- Rb8Na15AgSb8Se32 (No. 82): r²SCAN electron effective mass in the lightest direction 0.73 m0, maximum directional electron effective mass 0.93 m0, splitting between the lowest and next conduction bands at the conduction band minimum 0.19 eV, closest approach in energy of the next band to the lowest conduction band in the vicinity of the CBM 0.14 eV, splitting between the spin-up and spin-down conduction band minima 0.00 eV, hole effective mass in the lightest direction 5.07 m0
- (11-21) SrPd2Ag3 surface (No. 191): r²SCAN electron work function 3.81 eV
- Pt5B2 (No. 15): r²SCAN K0 241 GPa
- Na3Cu2H6 (No. 139): r²SCAN magnetic moment 0.00 Bohr magnetons per atom
- HfGe (Pnma): r²SCAN density 11.51 g/cc, energy above the lowest-energy combination of other phases 2 meV/atom, cohesive energy per atom 5.85 eV/atom, DOS at the Fermi level 0.17 per eV per atom
- La3BiS6 (No. 148): r²SCAN calculated E_gap 2.64 eV
- Sr2GdRuO6 (P21/c), neutral O vacancy, O-rich: r²SCAN formation energy E_f 4.13 eV
- dolomite-type MgSn(BO3)2: HSE V/N 9.6 Å3/atom; vs measured: volume 9.55 Å³/atom (diffraction)
- strontium cobalt vanadate (SrCo2V2O8) (No. 142): r2SCAN+U V/N 12.2 Å3/atom
- RbInTe2 (I4/mcm): DD-RSH-CAM with spin-orbit coupling calculated E_gap 2.01 eV
- (110) Ti6PdGaN2 surface (No. 225): r²SCAN surface energy per unit area 2.28 J/m^2
- Ag2HgSiSe3S (No. 8): HSE06+D3 magnetic moment 0.00 Bohr magnetons per atom
- In7V8ReO32 (C2/m): r²SCAN (remark: the magnetic order is undecided) highest magnetic moment on any atom 1.05 μB, saturation magnetisation μ_0M_s 0.04 T, E(lowest non-FM order) − E(FM) 0.0 meV per magnetic atom
- (10-10) ScCrC2 surface (No. 194): r²SCAN electron work function 3.18 eV
- MgZn2S3 (No. 36), face: (1 0 0), atoms: as cut: a search for surface states (r2SCAN) calculated total in-gap energy width of surface states 0.64 eV, calculated extent of occupied surface states into the band gap 0.02 eV, calculated extension of empty surface states into the gap from the conduction band edge 0.62 eV
- yttrium digermanate (Y2Ge2O7) (No. 14), (100)-oriented surface: r²SCAN surface energy per unit area 1.09 J/m^2